Experimentally, CaB2O4 (Pccn) has a volume of 10.35 Å³/atom (diffraction). We ran DFT-r2SCAN on CaB2O4 in C2 and found that its atomic volume is 10.9 Å3/atom.

We ran DFT-r2SCAN on KMgP in P63/mmc (non-spin-polarized) and found that its atomic volume is 27.5 Å3/atom.